Simulation summary

Formula; Symmetry; Case; expt.; Method; Remark; Volume [Å³/atom]
InBP2; P-4m2; -; -; PET-OMat-S (machine-learned potential); -; 18
NaBaCeSbO6; F-43m; -; -; PBEsol; -; 15
ScBN2; Amm2; -; -; rVV10; -; 12
PtNiGeSi; Pm; -; -; SCAN; -; 14
Ti8CN3; P2/m; at 9 GPa; -; PBEsol; -; 12
monoclinic strontium zinc tungstate; -; -; volume = 12.52 Å³/atom (diffraction); PET-MAD-S 1.6 (machine-learned potential); -; 13
Heusler MnRu2Si; Fm-3m; -; -; MACE-MPA-0 (machine-learned potential); not the ground state; 13
CdGa2GeO6; P-3m1; -; -; PBE+D3(BJ); -; 12
Co2Ni2GeSi3; Pm; -; -; PET-OMat-S (machine-learned potential); -; 12
GeSiCSn; P3m1; +3.6% uniaxial strain along [0001]; -; MACE-MPA-0 (machine-learned potential); -; 19
rhombohedral aluminum carbide; -; -; volume = 11.42 Å³/atom (diffraction); revPBE; -; 12
MgGeAs2 (magnesium germanium arsenide); Pna2_1; -; -; PBEsol; -; 25
Sr2AsF; P4/mmm; -1% biaxial strain in the (001) plane; -; PBEsol; -; 25
InGaAl2N4; P-42m; at 7.5 GPa; -; PBE; -; 12
Hf3ZrO8; Pmm2; +1.6% biaxial strain in the (001) plane; -; PET-OMat-S (machine-learned potential); -; 12
Tl2Pb2CuO6; I4/mmm; at 5 GPa; -; PET-MAD-S 1.6 (machine-learned potential); -; 14
W2C (ditungsten carbide); P-31m; -; -; PBE; -; 13
cubic lead zirconate; -; -; PbZrO3 (Pbam): volume = 14.25 Å³/atom (300 K, diffraction); revPBE; -; 15
WC; R3m; -; WC (P-6m2): volume = 10.38 Å³/atom (diffraction); vdW-DF-C09; -; 10
Rb2Au2Zr2PN3; Fmm2; -; -; PET-OMAD-S (machine-learned potential); -; 25
Al4PAs2Sb; Pm; -0.75% biaxial strain in the (010) plane; -; PET-OMAD-S (machine-learned potential); -; 23
ε-dititanium nitride; -; -; volume = 12.37 Å³/atom (diffraction); PBE; -; 12
CdZnSe2; P3m1; -; -; PET-OMAD-S (machine-learned potential); -; 25
Sn4SSe2Te; Pmm2; -1% biaxial strain in the (001) plane; -; PBEsol; -; 26
δ-titanium nitride; -; +3% uniaxial strain along [001]; unstrained TiN (Fm-3m): volume = 9.51 Å³/atom (diffraction); PBEsol; -; 9
BaSrGa4Te8; C2; -0.75% uniaxial strain along [001]; -; PET-OMat-S (machine-learned potential); -; 35
hexagonal lanthanum oxide; P-3m1; -; La2O3 (Ia-3): volume = 18.62 Å³/atom (diffraction); PW91; -; 17
SrZrO3 (strontium zirconate); P6_3/mmc; -; SrZrO3 (Pnma): volume = 13.79 Å³/atom (diffraction); PBEsol; -; 15
Fe2CoPtNi8; Amm2; -; -; PET-OMat-S (machine-learned potential); -; 11
Ru6Ge2Si; P-6; +1% biaxial strain in the (0001) plane; -; LDA; -; 14
SnSi3; Pmma; +4.5% uniaxial strain along [010]; -; GFN1-xTB (tight binding); -; 25
InGa4Sb5; R3m; -1.5% uniaxial strain along [0001]; -; LDA; -; 29